Calculated properties

Crystal  Symmetry  Case  measured  Theory  Remark  Result
hafnium titanium niobium nitride (HfTi3NbN5)  #107  -  -  PET-OMat-S (machine-learned potential)  -  G_H 139.3 GPa; isotropic Young's modulus in the Voigt–Reuss–Hill (VRH) scheme 356.7 GPa; stiffness matrix element C11 458.3 GPa; stiffness matrix element C12 208.8 GPa; stiffness matrix element C13 156.4 GPa; stiffness matrix element C33 475.7 GPa
LiNbO3-type ZnGeO3  -  -1% (10-10) biaxial strain  -  DFT-PBE  -  c 13.14 Å; theoretical density 6.296 g/cm³; average nearest-neighbor distance 1.914 Å; min. O–1NN distance 1.888 Å; longest center-to-vertex distance in the O coordination polyhedron 2.004 Å; strain along the (10-10) plane normal 0.738 %
YAlO3  R-3c  -  -  DFT (LDA)  -  calculated E_g^dir 5.107 eV
IrCu5 intermetallic  #166  -  -  rev-vdW-DF2  doubtful: it includes the strain energy of another functional's geometry  enthalpy of formation 0.4 eV/atom
rock salt ZrN  -  -  volume = 11.99 Å³/atom (diffraction)  revPBE  -  average volume per atom 12 Å3/atom
alpha-SnO  #129  -2.4% (001) biaxial strain  -  PBE+D3(BJ)  -  strain along the (001) plane normal 1.417 %
ordered Ba0.5Ca0.5TiO3  #123  -1.5% (001) biaxial strain  -  DFT-PBEsol  -  calculated E_g^dir 2.085 eV
ordered InP0.8Sb0.2  #160  -2% (11-20) biaxial strain  -  GFN1-xTB (tight binding)  -  average volume per atom 27 Å3/atom
CaPbHf2O6  P4mm  -  -  DFT-PBEsol  doubtful  m_h* (harmonic average over directions) 1.691 mₑ
Ta2NbCo2 intermetallic  #127  -  -  DFT-PBE  -  magnetic moment 0.0 μ_B/atom
Mg2HfGeO6  #146  -  -  SevenNet-0 (machine-learned potential)  -  softest optical mode frequency at q = 0 (negative if unstable) 139.0 1/cm
PtOTe  #156  -  -  DFT-PBE  -  stiffness matrix element C44 10.06 GPa; polycrystalline Poisson's ratio ν (Hill average) 0.402; polycrystalline longitudinal sound velocity 3.263 km s⁻¹; transverse acoustic velocity v_T in polycrystalline form 1.321 km s⁻¹; θ_D from the mean sound velocity 172.1 K
ordered In0.75Al0.25N  #160  -3% (10-10) biaxial strain  -  DFT-PBEsol  -  ⟨σ_∥⟩ (tension positive) -8.036 GPa
ordered MoS0.25Te1.75  #156  -  -  rev-vdW-DF2  -  lattice constant a 3.487 Å; c 27.68 Å; theoretical density 7.460 g/cm³; average nearest-neighbor distance 2.682 Å
half-Heusler YNiBi  F-43m  +3% biaxial strain in the (001) plane, other dimensions held  -  revPBE  -  ΔE vs. the undeformed cell 23.89 meV/atom; ⟨σ_∥⟩ (tension positive) 5.155 GPa
titanium carbide (Ti2C)  #227  +1.6% biaxial strain parallel to (110), zero out-of-plane strain  -  PET-MAD-S 1.6 (machine-learned potential)  -  ΔE vs. the undeformed cell 7.544 meV/atom; ⟨σ_∥⟩ (tension positive) 5.382 GPa
InN  F-43m  -  -  r2SCAN+D4  -  G_H 54.86 GPa; isotropic Young's modulus in the Voigt–Reuss–Hill (VRH) scheme 145.7 GPa; stiffness matrix element C11 179.2 GPa; stiffness matrix element C12 122.5 GPa; stiffness matrix element C44 85.25 GPa
strontium iodide (SrI2)  #225  +3% biaxial strain parallel to (001), zero out-of-plane strain  -  GLLB-SC  -  m_h* (harmonic average over directions) 0.705 mₑ
Hf2ZrCN2  #12  ordered C2/m structure  -  RPBE  doubtful: it includes the strain energy of another functional's geometry  total energy with respect to the Imm2-ordered phase -0.212 meV/atom
ZrTa2N3  C2/m  at 2.5 GPa  -  PET-MAD-S 1.6 (machine-learned potential)  -  average volume per atom 11 Å3/atom
Ge2HfSnO6  #87  -  -  MACE-MPA-0 (machine-learned potential)  without LO-TO splitting  top zone-centre optical mode 781 1/cm
monoclinic AlNbO4  -  -  -  DFT (LDA)  -  calculated E_g^dir 3.689 eV
platinum indium phosphide (Pt5InP)  #123  -  -  SevenNet-l3i5 (machine-learned potential)  -  average volume per atom 16 Å3/atom
Cs2SnGeBr6  P4/mmm  -  Cs2SnGeBr6 (alloy, Pm-3m): band gap = 1.9 eV (diffuse reflectance)  PBEsol0  -  calculated band gap 1.2 eV